Simulation summary

Formula	Space group	Case	Method	Result	measured
AlBN2	P3m1	biaxially strained by -1.2% in the (10-10) plane	GGA-PBE	atomic volume 8.2 A^3/atom	-
ScPt2Sn	Fm-3m	-	GGA-PBEsol	atomic volume 17.4 A^3/atom	volume 17.28 Å³/atom (diffraction)
wurtzite AlN	-	biaxially strained by +1% in the (10-10) plane	PET-MAD-S 1.6 (machine-learned potential)	energy relative to the unstrained structure 2.603 meV per atom; average of the two in-plane principal stresses (tension taken as positive) 3.946 GPa	-
Al3As2P	P3m1	biaxially strained by +2% in the (10-10) plane	GFN1-xTB (tight binding)	atomic volume 22.0 A^3/atom	-